Calculated properties

1. MgLaScO4 (I4mm): PBE electron effective mass m* 0.61 m₀
2. Zn5HgTe6 (P3m1): LAK electron effective mass m* 0.12 m₀
3. ordered Zr0.25Ti0.75O2 (P-4m2): r2SCAN electron effective mass m* 0.72 m₀
4. HfP2S6 (Fdd2): TPSS (remark: doubtful) electron effective mass m* 1.82 m₀
5. ordered AlAs0.5Sb0.5 (P-4m2): PBE+D4 electron effective mass m* 0.15 m₀
6. Zn3InGaO6 (R3m): WC electron effective mass m* 0.18 m₀ [experimental value: Zn3InGaO6 (R-3m): electron mass = 0.2 m_e (Seebeck coefficient against carrier density)]
7. aluminum orthotantalate (AlTaO4) (C2/m), -3% equibiaxial strain in (001), other strain components zero: PBEsol electron effective mass m* 1.07 m₀
8. ordered Hf0.25Zr0.75O2 (I-42m), (110) biaxial strain, ε = +0.8%: PBE electron effective mass m* 0.87 m₀
9. ordered ZnS0.5Se0.5 (P3m1), +3% equibiaxial strain in (11-20), other strain components zero: r2SCAN electron effective mass m* 0.15 m₀
10. SnWO5 (Pm), +1.8% shear deformation between [100] and [010]: LDA (remark: doubtful: the cells may differ in a second way, such as a distortion that only some of them made, so their differences needn't come from the stated change) electron effective mass m* 0.51 m₀
11. ordered Sc0.4In0.2Al0.4N (C2/m), (010) biaxial strain, ε = +0.5%: PBEsol electron effective mass m* 0.56 m₀
12. alpha-trigermanium tetranitride, (0001) biaxial strain, ε = +3%: PBE electron effective mass m* 0.23 m₀
13. ordered Ge0.3Si0.7 (R3m): LDA electron effective mass m* 0.26 m₀
14. ordered AlAs0.75Sb0.25 (Cm): MS2 (remark: doubtful) electron effective mass m* 0.33 m₀
15. beta-copper monochloride, uniaxial strain ∥ [1-100]: -1.6%: RPBE electron effective mass m* 0.25 m₀ [experimental value: unstrained CuCl (cubic (Td), F-43m): electron mass = 0.4 m_e (single crystal)]
16. vacancy-ordered double perovskite rubidium hexachloropalladate(IV): r2SCAN electron effective mass m* 0.87 m₀
17. Nb2O5 (Cmmm): PBE (remark: doubtful) electron effective mass m* 0.40 m₀ [experimental value: Nb2O5 (α): electron mass = 4 m_e (oxygen-deficient, n-type, Seebeck effect)]
18. ordered Ge0.5Si0.5O2 (I-4): r2SCAN electron effective mass m* 0.54 m₀
19. ordered NaTa0.5Nb0.5O3 (P4/m): PBE electron effective mass m* 0.43 m₀
20. RbH8ScN4 (P4/n), keeping the RbH8AlN4 lattice: PBEsol electron effective mass m* 0.49 m₀
21. copper chromium disulfide (CuCrS2) (R-3m): PBE electron effective mass m* 0.82 m₀
22. sphalerite zinc monoselenide, (001) biaxial strain, ε = +1.2%: WC electron effective mass m* 0.09 m₀ [experimental value: unstrained ZnSe (F-43m): electron mass = 0.13 m_e]
23. ordered Sc0.75In0.25N (C2/m), (001) biaxial strain, ε = -1.5%: PBEsol electron effective mass m* 0.33 m₀
24. MoS2, sheet, -0.5% uniaxial strain along a shortest lattice vector: LDA electron effective mass m* 0.46 m₀